According to DFT-PBEsol, Tl2Ga3P3S3 (space group No. 6) has a mean electron effective mass of 0.10 m_e.

According to PET-OMAD-S (machine-learned potential), Ca6SeTeS4 (space group No. 5) has a transverse speed of sound in a polycrystal of 3.261 km/s and an elastic Debye temperature of 371.6 K.

At the DFT-HSE06 level, Ba2RuZnO6 (space group No. 225) (uniaxially strained by +2% along [111]) (remark: not the ground state) shows a spin polarisation near the Fermi level of 100 %.

At the LDA+SOC level, ordered Hf0.5Ti0.5MoSi2 (space group No. 6) shows a density of states within about 0.2 eV of the Fermi level of 0.500 states/eV per atom.

According to DFT-PBEsol, BaTaNO2 (space group No. 99) has a hole mass (harmonic mean over directions) of 0.498 m_e, a shear modulus (Hill average) of 96.21 GPa, a Young's modulus (Hill average) of 236.6 GPa, an elastic constant C11 of 359.2 GPa, an elastic constant C12 of 113.1 GPa and an elastic constant C13 of 94.68 GPa.

At the DFT-HSE06 level, CuBC4N4 (space group No. 215) (-2.4% (001) biaxial strain, out-of-plane dimension fixed) shows a computed band gap of 4.90 eV.

According to SOGGA, CdAgCu (space group No. 107) has a density of states within about 0.2 eV of the Fermi level of 0.267 states/eV per atom.

At the rVV10 level, Ti2S3Te (space group Pmn21) (remark: without LO-TO splitting) shows a highest zone-center phonon frequency of 359 cm-1.

At the DFT-PBEsol level, BeMg2Zn2Te5 (space group No. 160) shows an elastic Debye temperature of 208.6 K.

According to TM, Ga4AlN5 (space group I-4m2) (at 4 GPa) has a volume of 11.0 Å³/atom.

Measurements on MgGeO3 (R-3) find a highest zone-centre phonon of 719 cm⁻¹ (powder, 293 K, Raman spectroscopy). At the DFT-PBEsol level, MgGeO3 ilmenite (remark: without LO-TO splitting) shows a highest zone-center phonon frequency of 686 cm-1.

At the r2SCAN+D3(BJ) level, 1T-HfS2 (strained +4.5% in shear between [1-100] and [11-20]) (remark: doubtful) shows a lattice thermal conductivity along the c axis at 300 K of 2.855 W/(m K).

According to DFT-HSE06, La3As2Se (space group No. 71) has a volume of 29.0 Å³/atom.

As measured, unstrained GaS (beta polytype, hexagonal, P63/mmc) has a band gap of 2.53 eV (300 K, photomodulated reflectance). At the r2SCAN50 level, beta-GaS (uniaxially strained by -0.75% along [0001]) shows a computed band gap of 4.56 eV.

According to r2SCAN+D3(BJ)-ATM, La2Hf2O7 (space group No. 12) has a lowest optical phonon at the zone centre (negative if imaginary) of 73.69 cm⁻¹, a mean electronic relative permittivity of 3.503 and a long-wavelength refractive index (mean over directions) of 1.872.

According to Hartree-Fock, SrBaSi (space group No. 131) has a computed band gap of 4.46 eV.